Computed values

| crystal | space group | system | experimental value | theory | remark | result |
|---|---|---|---|---|---|---|
| tetragonal VNbLu2O8 | I-4 | europium-on-lutetium substitution (site 2 of 2), substitution level 1/4 | - | r2SCAN meta-GGA | - | total magnetization of the cell 6 Bohr magnetons; maximum atom-resolved spin moment 5.941 Bohr magnetons |
| InVP2Br2 | P-6m2 | - | - | PBE+D3(BJ) | - | cell parameter a 3.670 Å; c-axis lattice parameter 11.75 Å |
| tetragonal TlS | I4/mcm | - | formation enthalpy -52.72 kJ/mol, or -0.2732 eV/atom (298 K) | vdW-DF | - | formation energy per atom -0.39 eV/atom |
| rock salt RbCl(001) surface | Fm-3m | t_film = 6.5 Å | RbCl (Fm-3m): electron affinity 0.5 eV (film, photoelectric yield with synchrotron radiation) | DFT (PBEsol) | - | EA 1.23 eV |
| C15b Laves phase SnCu4Mg | - | gallium-on-magnesium substitution, substitution level 1/4 | - | r2SCAN meta-GGA | - | cell parameter a 6.985 Å; ⟨d⟩ from the doped site to its 16 NNs 2.928 Å; per-atom volume change ΔV/V0 -0.195 % |
| orthorhombic Sn | Cmce | - | Sn (α (gray tin), Fd-3m): band gap 0.0 eV (zero-gap) | DFT (PBEsol) | - | computed band gap Eg 0.00 eV |
| ScAlO3 | R3c | (11-20) surface, 10.2 Å film | - | r2SCAN+D3(BJ) | - | EA 2.45 eV |
| KNaH2 | P4/mmm | (110) surface, 7.7 Å film | - | HSE06 hybrid DFT | - | computed band gap Eg 3.72 eV |
| monoclinic LiNaCO3 | C2/m | - | - | r2SCAN meta-GGA | doubtful: it includes the strain energy of another functional's geometry | E_mix (ref. Na2CO3 and Li2CO3, both C2/m) 57.49 meV atom⁻¹ |
| β-Si3N4 | P63/m | bismuth-on-silicon substitution, substitution level 1/12 | - | PBE+D3 | doubtful | total magnetization of the cell 0.500 Bohr magnetons; maximum atom-resolved spin moment 0.091 Bohr magnetons |
| tetragonal TiGeO4 | P-421m | neutral missing oxygen atom (next to 2 Ge and 1 Ti), 24-atom supercell, elemental reference states | - | MACE-MPA-0 (machine-learned potential) | - | formation energy E_f 4.08 eV |
| tetragonal SnHfS4(110) surface | I41/a | t_film = 8.8 Å | - | PBE0@PBE | - | EA 4.50 eV |
| In2GaAlO6 | P-6m2 | - | - | MACE-MPA-0 (machine-learned potential) | - | formation energy per atom -2.15 eV/atom |
| rhombohedral SnCdMg3SiO8 | R3m | - | - | r2SCAN meta-GGA | - | formation energy per atom -2.42 eV/atom |
| cubic Ga2PdLi | Fm-3m | gold-on-palladium substitution, substitution level 1/8 | - | SevenNet-l3i5 (machine-learned potential) | - | energy of substitution 0.90 eV |
| orthorhombic Ti2ZrHfO8 | C222 | - | - | MACE-MPA-0 (machine-learned potential) | - | V/N 13.2 Å³/atom |
| B1 HfC | - | zirconium-on-hafnium substitution, substitution level 1/16 | - | rev-vdW-DF2 | - | DOS within ~0.4 eV of EF 0.140 states/eV per atom |
| Cu4TiP2As2 | P4/mmm | neutral Cu vacancy, 36-atom cell, from the pure elements | - | DFT-LDA | doubtful: it includes the strain energy of another functional's geometry | formation energy E_f 0.49 eV |
| SnGeBr2I2 | P2/m | sheet, 1 layer | - | rVV10 | - | ionization potential (IP) 6.05 eV |
| Zn3SeS2 | Imm2 | - | - | r2SCAN meta-GGA | - | formation energy per atom -0.93 eV/atom |
| InGaTe2 | P2/m | - | - | DFT (PBE) | - | DOS within ~0.4 eV of EF 0.427 states/eV per atom |
| ScInN2 | R-3m | Fe substituting for In, 1 in 8 | - | r2SCAN+rVV10 | - | total magnetization of the cell 5 Bohr magnetons; maximum atom-resolved spin moment 3.769 Bohr magnetons |
| NiSi | - | film, in (001) orientation,, t ≈ 8 Å, outermost Si atoms replaced with Al | - | DFT (PBE) | - | work function Φ 3.97 eV |
| trigonal ordered In0.5Ga0.5As | P3m1 | neutral antisite gallium on the indium sublattice, 36-atom supercell | - | DFT (PBEsol) | - | average outward relaxation of the first-neighbor shell around the defect -0.134 Å; maximum atomic displacement in the host lattice 0.141 Å |
| zinc-blende ZnS | F-43m | (110) surface, 11.4 Å film | ionisation energy 7.5 eV ((110) face, photoemission) | r2SCAN meta-GGA | - | ionization potential (IP) 6.32 eV |
| Sb2Se3 | Pnma | sheet, 1 layer | - | PBE+D3(BJ) | - | energy of cleavage 0.55 J m⁻² |
| monoclinic WSeS | C2/m | - | WSeS (P3m1): optical gap 1.84 eV (film, 1 layer, photoluminescence band centre) | HSE06@PBE | - | computed band gap Eg 1.30 eV |
| rock salt YP | Fm-3m | barium-on-yttrium substitution, substitution level 1/16 | - | r2SCAN meta-GGA | - | cell parameter a 5.736 Å; ⟨d⟩ from the doped site to its 6 NNs 3.006 Å; per-atom volume change ΔV/V0 2.839 % |
| Li2AgSn2 | I41/amd | (001) surface, 14.9 Å film | - | DFT (PBEsol) | - | work function Φ 3.94 eV |
| TaNbP2 | Cm | neutral P vacancy (site 2 of 6), 36-atom cell, from the pure elements | - | r2SCAN+rVV10 | doubtful: it includes the strain energy of another functional's geometry | formation energy E_f 4.64 eV |
| rhombohedral ordered Sc0.75In0.25N | R-3m | - | - | PET-OMat-S (machine-learned potential) | - | V/N 11.9 Å³/atom |
| w-BN(10-10) surface | P63mc | t_film = 11.0 Å | - | DFT (PBEsol) | - | E_surf 2.29 J m⁻² |